{"compound": "lithium antimonide (Li₃Sb)", "space_group": "Fm3̄m", "experiment": "Li3Sb (Fm-3m): smallest direct gap 3.1 eV (film, optical)", "method": "RS-DDH", "calculated Eg (direct) [eV]": 3.091}
{"compound": "LaNiZnGe2", "space_group": "I-4m2", "system": "on the lattice of LaPdZnGe2", "method": "PBEsol", "electronic DOS in a window of about ±0.2 eV centered on the Fermi energy [states/eV per atom]": 0.305, "Drude plasma energy ħω_p averaged over directions [eV]": 3.715, "intraband plasma frequency ωp (E ∥ ab) [eV]": 3.928, "c-axis unscreened plasma energy [eV]": 3.246, "direction-averaged ρλ [10⁻¹⁶ Ω m²]": 20.86, "bulk resistivity × MFP, basal plane [10⁻¹⁶ Ω m²]": 19.72}